First-principles data

In experiments on PtSc (Pm-3m), the volume is 17.45 Å³/atom (diffraction).
Q: What does DFT (r2SCAN) give for PtSc in Cmcm?
A: The V/N is 18.6 Å^3/atom.

Task: estimate the DFT (PBEsol) result for TaNb3V4Al4 in Pmm2.
Answer: V/N 15.2 Å^3/atom

Q: What does hybrid DFT (HSE06) give for Ga$_2$Fe$_2$Rh$_3$Co in Fmmm?
A: The V/N is 13.3 Å^3/atom.

Task: estimate the DFT (PBEsol) result for RuSn$_4$P$_4$ in P1.
Answer: V/N 21.7 Å^3/atom

Task: estimate the DFT (PBEsol) result for Li3MoO3F3 in R3 (at 1.5 GPa).
Answer: V/N 10.0 Å^3/atom

Q: What does DFT-LDA give for Cu$_2$CaGeSi in I4mm?
A: The V/N is 15.8 Å^3/atom.

Q: What does DFT (r2SCAN) give for NaRaSF in P4/nmm?
A: The V/N is 23.9 Å^3/atom.

Task: estimate the SG4 result for AuRhCa$_2$N in P4/mmm.
Answer: V/N 18.5 Å^3/atom